{"formula": "TaTl3S4", "sg": "I-43m, no. 217", "xc": "HSE06+D3", "length of lattice vector a [Å]": 7.573, "measured": "a = 7.67 Å (diffraction)"}
{"formula": "Bi4Pd3Ce3", "sg": "I-43d, no. 220", "xc": "RPBE", "enthalpy of formation [eV per atom]": -0.78}
{"formula": "TlSe-type InTlSe2", "xc": "SCAN", "cell volume per atom [Å3/atom]": 28.5, "measured": "volume 27.90 Å³/atom (diffraction)"}
{"formula": "cubic CoSe2", "sg": "Pa-3, no. 205", "xc": "vdW-DF-cx", "spin moment of cobalt [μB]": 0.00}
{"formula": "iron pyrite (FeS2)", "case": "on the r2SCAN structure", "xc": "HSE06 with spin-orbit coupling", "calculated electronic band gap [eV]": 2.20}
{"formula": "cubic perovskite TiEuO3", "xc": "LAK", "cell volume per atom [Å3/atom]": 12.1, "measured": "volume 11.91 Å³/atom (diffraction)"}
{"formula": "Bi2PbS4", "sg": "Pnma, no. 62", "xc": "DFT (r2SCAN)", "remark": "it relaxed far from the starting structure", "cell volume per atom [Å3/atom]": 26.1, "measured": "volume 24.86 Å³/atom (diffraction)"}
{"formula": "cubic TaKO3", "xc": "rev-vdW-DF2", "bulk elastic modulus [GPa]": 198, "measured": "bulk modulus 230 GPa"}